First-principles data

crystal	symmetry	system	functional	remark	result	expt.
ZrNbC	R3m	-	revPBE	-	DOS near E$_{F}$ (about ±0.2 eV) 0.669 states/eV per atom; average band velocity magnitude at E$_{F}$ 3.825 10⁵ m/s	-
Zr$_{3}$Si	Pm$\bar{3}$m, cubic	-	GGA-PBE	-	DOS near E$_{F}$ (about ±0.2 eV) 1.011 states/eV per atom; average band velocity magnitude at E$_{F}$ 3.698 10⁵ m/s	-
TaC$_{2}$	P6/mmm, hexagonal	-	WC	-	DOS near E$_{F}$ (about ±0.2 eV) 0.451 states/eV per atom; average band velocity magnitude at E$_{F}$ 7.730 10⁵ m/s	-
HfMoN$_{2}$	P$\bar{6}$m2, hexagonal	-	GGA-PBE	-	DOS near E$_{F}$ (about ±0.2 eV) 0.635 states/eV per atom; average band velocity magnitude at E$_{F}$ 2.847 10⁵ m/s	-
L12 MgAg$_{3}$	-	biaxial ε$_{∥}$ = -2.4%, (001) plane	WC	-	DOS near E$_{F}$ (about ±0.2 eV) 0.269 states/eV per atom; average band velocity magnitude at E$_{F}$ 12.27 10⁵ m/s; mean biaxial stress (tension positive) -1.702 GPa	-
AlCu	R$\bar{3}$m, rhombohedral	-	LDA	-	DOS near E$_{F}$ (about ±0.2 eV) 0.324 states/eV per atom; average band velocity magnitude at E$_{F}$ 9.157 10⁵ m/s	-
MoCu2Al	F-43m	-	GGA-PBE	-	DOS near E$_{F}$ (about ±0.2 eV) 0.857 states/eV per atom; average band velocity magnitude at E$_{F}$ 2.650 10⁵ m/s; spin polarization near the Fermi level 14.12 %; maximum atom-resolved spin moment 0.813 μB	-
VZrTiN$_{3}$	I4mm, tetragonal	-	GGA-PBE	-	DOS near E$_{F}$ (about ±0.2 eV) 0.553 states/eV per atom	-
TiVSi2	P4/mmm	-	LDA	-	DOS near E$_{F}$ (about ±0.2 eV) 0.718 states/eV per atom; average band velocity magnitude at E$_{F}$ 2.925 10⁵ m/s	-
TaZrC$_{2}$	P$\bar{6}$m2, hexagonal	-	r²SCAN	-	DOS near E$_{F}$ (about ±0.2 eV) 0.583 states/eV per atom; average band velocity magnitude at E$_{F}$ 3.438 10⁵ m/s; intraband plasma frequency ω$_{p}$ (isotropic average) 4.120 eV; intraband plasma frequency ω$_{p}$ (E ∥ ab) 4.131 eV; c-axis Drude plasma frequency 4.098 eV; ⟨ρλ⟩ (orientational average) 11.25 10⁻¹⁶ Ω m²	-
Ti2CN	P4/mmm	on the lattice of Zr2CN	GGA-PBEsol	-	DOS near E$_{F}$ (about ±0.2 eV) 0.427 states/eV per atom; average band velocity magnitude at E$_{F}$ 4.776 10⁵ m/s; intraband plasma frequency ω$_{p}$ (isotropic average) 4.831 eV; intraband plasma frequency ω$_{p}$ (E ∥ ab) 4.722 eV; c-axis Drude plasma frequency 5.041 eV; ⟨ρλ⟩ (orientational average) 10.72 10⁻¹⁶ Ω m²	-
SiOs	Pm$\bar{3}$m, cubic	-	LDA	-	DOS near E$_{F}$ (about ±0.2 eV) 0.131 states/eV per atom	-
AuAg2In	P-3m1	-	GGA-PBE	-	DOS near E$_{F}$ (about ±0.2 eV) 0.287 states/eV per atom; average band velocity magnitude at E$_{F}$ 10.72 10⁵ m/s; intraband plasma frequency ω$_{p}$ (isotropic average) 8.054 eV; intraband plasma frequency ω$_{p}$ (E ∥ ab) 8.383 eV; c-axis Drude plasma frequency 7.352 eV; ⟨ρλ⟩ (orientational average) 9.733 10⁻¹⁶ Ω m²	-
L12 YIn$_{3}$	-	-	PBE+SOC	-	DOS near E$_{F}$ (about ±0.2 eV) 0.475 states/eV per atom	-
hcp Re	-	-	r²SCAN	-	DOS near E$_{F}$ (about ±0.2 eV) 0.741 states/eV per atom	-
Nb3Rh	Pm-3n	-	r²SCAN	doubtful	DOS near E$_{F}$ (about ±0.2 eV) 0.643 states/eV per atom	-
NbCoCuAl	P4mm	-	PW91	-	DOS near E$_{F}$ (about ±0.2 eV) 0.622 states/eV per atom; average band velocity magnitude at E$_{F}$ 3.607 10⁵ m/s; intraband plasma frequency ω$_{p}$ (isotropic average) 4.684 eV; intraband plasma frequency ω$_{p}$ (E ∥ ab) 5.308 eV; c-axis Drude plasma frequency 3.078 eV; ⟨ρλ⟩ (orientational average) 11.36 10⁻¹⁶ Ω m²	-
VTa$_{2}$C$_{3}$	P$\bar{3}$m1, trigonal	-	GGA-PBEsol	-	DOS near E$_{F}$ (about ±0.2 eV) 0.403 states/eV per atom	-
Ta$_{2}$ZrC$_{3}$	I4/mmm, tetragonal	lattice parameters set to Hf$_{2}$ZrC$_{3}$ values	GGA-PBEsol	-	DOS near E$_{F}$ (about ±0.2 eV) 0.323 states/eV per atom	-
B2 YIr	Pm$\bar{3}$m, cubic	-	LAK	doubtful: the k-mesh, or the interpolation on it, may be too coarse	DOS near E$_{F}$ (about ±0.2 eV) 0.189 states/eV per atom; average band velocity magnitude at E$_{F}$ 2.298 10⁵ m/s	-
YNi$_{2}$B$_{2}$C	I4/mmm, tetragonal	biaxial ε$_{∥}$ = -3%, (001) plane	r²SCAN	-	DOS near E$_{F}$ (about ±0.2 eV) 0.459 states/eV per atom; intraband plasma frequency ω$_{p}$ (isotropic average) 4.891 eV; intraband plasma frequency ω$_{p}$ (E ∥ ab) 4.875 eV; c-axis Drude plasma frequency 4.922 eV; ⟨ρλ⟩ (orientational average) 9.404 10⁻¹⁶ Ω m²; ρλ figure of merit for basal-plane transport 9.736 10⁻¹⁶ Ω m²	unstrained YNi2B2C (I4/mmm): plasma energy = 4.25 eV (reflectance and EELS), plasma energy = 4.25 eV (by reflectance and electron energy loss)
A7 Sb	-	-	GGA-PBEsol	doubtful	DOS near E$_{F}$ (about ±0.2 eV) 0.082 states/eV per atom; intraband plasma frequency ω$_{p}$ (isotropic average) 2.495 eV	-
TiMo3	P4/mmm	-	LDA	-	DOS near E$_{F}$ (about ±0.2 eV) 0.759 states/eV per atom; average band velocity magnitude at E$_{F}$ 5.754 10⁵ m/s	-
α-Ti	-	biaxial ε$_{∥}$ = +3%, (0001) plane	revPBE	-	DOS near E$_{F}$ (about ±0.2 eV) 1.087 states/eV per atom; average band velocity magnitude at E$_{F}$ 2.685 10⁵ m/s	-